Calculated properties

Q: What does GFN1-xTB (tight binding) give for rock-salt PbSe (Fm-3m) (-1.6% biaxial strain in the (001) plane)?
A: The V/N is 25 Å³/atom.
In the lab, unstrained PbSe (Fm-3m) shows a volume of 28.71 Å³/atom (diffraction).

Q: What does DFT-r2SCAN give for GaBPSb (P3m1, trigonal) (under biaxial strain of +1.5% in the (0001) plane)?
A: The V/N is 20 Å³/atom.

Q: What does SevenNet-0 (machine-learned potential) give for chalcopyrite-ordered Ga0.5In0.5As?
A: The V/N is 27 Å³/atom.

Task: estimate the AM05 result for Ta3Ru2Al (P4/mmm, tetragonal).
Answer: V/N 16 Å³/atom

Task: estimate the rev-vdW-DF2 result for ordered Ga0.5Al0.5N (R3m, rhombohedral).
Answer: V/N 11 Å³/atom

Q: What does PET-OMat-S (machine-learned potential) give for MoCoRhCu (I-4m2, tetragonal)?
A: The V/N is 13 Å³/atom.

Task: estimate the DFT-r2SCAN result for ruthenium metal (Ru) (P = 9 GPa).
Answer: V/N 13 Å³/atom
Measurements on Ru (P63/mmc) at ambient pressure find a volume of 13.55 Å³/atom (diffraction).

Task: estimate the DFT-r2SCAN result for IrAgCu2 (I-4m2).
Answer: V/N 14 Å³/atom

Task: estimate the PBE+D3(BJ) result for AgSn3 (P-3m1, trigonal).
Answer: V/N 24 Å³/atom

Task: estimate the DFT-PBEsol result for rock-salt HfC (Fm-3m) (+0.5% biaxial strain in the (110) plane).
Answer: V/N 12 Å³/atom

Task: estimate the DFT-r2SCAN result for HfNbC2 (P-3m1, trigonal).
Answer: V/N 12 Å³/atom

Q: What does DFT-PBEsol give for Sr2PBr (R-3m, rhombohedral)?
A: The V/N is 31 Å³/atom.

Task: estimate the DFT (LDA) result for rutile stannic oxide (under biaxial strain of -1.5% in the (001) plane).
Answer: V/N 11 Å³/atom
In the lab, unstrained SnO2 (P42/mnm) shows a volume of 11.92 Å³/atom (diffraction).

Task: estimate the PET-OMat-S (machine-learned potential) result for GaBAs2 (P-4m2, tetragonal).
Answer: V/N 19 Å³/atom

Task: estimate the PET-OMat-S (machine-learned potential) result for Zn4TeO3 (P-43m).
Answer: V/N 16 Å³/atom

Task: estimate the DFT (LDA) result for rock-salt calcium monotelluride (Fm-3m, cubic) (P = 4 GPa).
Answer: V/N 28 Å³/atom
Experimentally, CaTe (Fm-3m) at ambient pressure has a volume of 31.93 Å³/atom (diffraction).

Task: estimate the vdW-DF-C09 result for titanium monosilicide (TiSi) (Fm-3m, cubic).
Answer: V/N 16 Å³/atom

Task: estimate the DFT-PBEsol result for Al2PAs (P3m1).
Answer: V/N 22 Å³/atom

Q: What does PET-OMAD-S (machine-learned potential) give for BAlN2 (R-3m, rhombohedral)?
A: The V/N is 7 Å³/atom.

Q: What does DFT (LDA) give for tetragonal yttrium dicarbide (I4/mmm, tetragonal)?
A: The V/N is 13 Å³/atom.
Experiment gives YC2 (I4/mmm) a volume of 13.95 Å³/atom (diffraction).

Task: estimate the DFT-PBEsol result for TaWMo2 (Fm-3m).
Answer: V/N 16 Å³/atom

Task: estimate the DFT-PBEsol result for Ag3OI (Pm-3m).
Answer: V/N 19 Å³/atom

Task: estimate the DFT-r2SCAN result for AlB2N2P (P3m1, trigonal) (under biaxial strain of -1% in the (0001) plane).
Answer: V/N 9 Å³/atom

Task: estimate the DFT-r2SCAN result for LaIn3 (Pm-3m, cubic).
Answer: V/N 27 Å³/atom